First-principles data

Within PBEsol, MnFe2Pd3Ni6 [Pmm2, no. 25] ((001) plane strained biaxially by +0.8%) is found to have a magnetic moment per atom of 1.20 μB/atom.
ZrTiFe4 [P-3m1, no. 164] was studied in PBE, where its magnetic moment per atom equals 0.96 μB/atom.
Within PBE, FeCoB2 [Pmc21] is found to have a magnetic moment per atom of 0.27 μB/atom.
DyCoSi [Pnma, no. 62] was studied in PBE, where its magnetic moment per atom equals 1.61 μB/atom.
LiFePO4 [Fdd2] was studied in PBE0, where its magnetic moment per atom equals 0.57 μB/atom. Experiment gives LiFePO4 (orthorhombic olivine, Pnma) a saturation moment per atom of 0.6286 μB (single crystal, in a saturating field, 5 K, pulsed-field magnetization).
Within AM05, rock-salt chromium mononitride (remark: not the ground state) is found to have a magnetic moment per atom of 1.11 μB/atom.
Within PBEsol, RhCo4Ni [P3m1, no. 156] (at a pressure of 2 GPa) is found to have a magnetic moment per atom of 1.27 μB/atom.
CaCo3Sn4O12 [Im-3, no. 204] was studied in PBE+U, where its magnetic moment per atom equals 0.15 μB/atom.
silver chromium disulfide [R3m, no. 160] ((0001) plane strained biaxially by +2%) was studied in HSEsol, where its magnetic moment per atom equals 0.75 μB/atom.
Within LDA, Ca2FeSnO6 [P4/mmm, no. 123] is found to have a magnetic moment per atom of 0.34 μB/atom.
Within PBE, CaMnBi2 [P4/nmm, no. 129] (shear strain of +3% between the [110] and [001] directions) (remark: not the ground state) is found to have a magnetic moment per atom of 0.93 μB/atom.
Within PBEsol, FeB-type manganese monoboride ((001) plane strained biaxially by +1.5%) is found to have a magnetic moment per atom of 0.90 μB/atom. In experiments on unstrained MnB (Pnma), the saturation moment per atom is 0.97 μB (0 K).
Within PBEsol, Cu2PbSiO6 [R3, no. 146] is found to have a magnetic moment per atom of 0.20 μB/atom.
TiVO4 [Cmmm, no. 65] (uniaxial [001] strain of +3%) was studied in optB88-vdW, where its magnetic moment per atom equals 0.17 μB/atom.
FeCoNi [I4mm] (+1% biaxial strain in the (100) plane) was studied in PBEsol, where its magnetic moment per atom equals 1.64 μB/atom. In experiments on unstrained Fe0.333Co0.333Ni0.333 (alloy, Fm-3m), the saturation moment per atom is 1.702 μB (5 K, SQUID magnetometry).
CrTaTe4 [Cmmm, no. 65] was studied in HSE06, where its magnetic moment per atom equals 0.51 μB/atom.
Within AM05, MoAl2 [Fm-3m] (remark: doubtful) is found to have a magnetic moment per atom of 0.00 μB/atom.
Within PBEsol, an isolated sheet of manganese dibromide (under an in-plane biaxial strain of +1%) is found to have a magnetic moment per atom of 1.67 μB/atom.
Within PBEsol, TiV2RuO6 [R3, no. 146] ((0001) plane strained biaxially by -0.5%) is found to have a magnetic moment per atom of 0.40 μB/atom.
CdCuO2 [R3m, no. 160] was studied in PBE, where its magnetic moment per atom equals 0.12 μB/atom.
Within PBE, CuV2Se4 [Fd-3m] is found to have a magnetic moment per atom of 0.44 μB/atom.
Within PBE, vanadium(IV) oxide [Pa-3, no. 205] (at a pressure of 8 GPa) is found to have a magnetic moment per atom of 0.33 μB/atom.
Within PBEsol, Fe2S3O12 [R-3, no. 148] ((0001) in-plane biaxial strain of +2%, no out-of-plane cell relaxation) is found to have a magnetic moment per atom of 0.59 μB/atom.
HgFe2S4 [Fd-3m, no. 227] was studied in HSE06, where its magnetic moment per atom equals 0.29 μB/atom.
VHfTaSe6 [P3m1, no. 156] ((0001) plane strained biaxially by +3%) was studied in r2SCAN, where its magnetic moment per atom equals 0.13 μB/atom.
Within rSCAN, nickel [Im-3m, no. 229] is found to have a magnetic moment per atom of 0.61 μB/atom. In the lab, Ni (bcc, Im-3m) shows a saturation moment per atom of 0.52 μB (film under 3.5 nm thick on GaAs(001)).
Within PBEsol, CrTi2HfN4 [Pmmm, no. 47] ((001) plane strained biaxially by +1%) is found to have a magnetic moment per atom of 0.22 μB/atom.
Within PBE, cobalt metal [Fm-3m, no. 225] is found to have a magnetic moment per atom of 1.63 μB/atom. As measured, it has a saturation moment per atom of 1.7 μB (close-packed cubic).
Within PBE, Mn2NiZn [P4/mmm, no. 123] (uniaxial [100] strain of +2%) is found to have a magnetic moment per atom of 1.90 μB/atom.
Ir2Co3 [Immm, no. 71] was studied in PBE, where its magnetic moment per atom equals 0.95 μB/atom.
Within r2SCAN, Ag2CrSiO5 [P4/nmm] is found to have a magnetic moment per atom of 0.22 μB/atom.
Nb4CrN5 [R-3m, no. 166] was studied in AM05, where its magnetic moment per atom equals 0.17 μB/atom.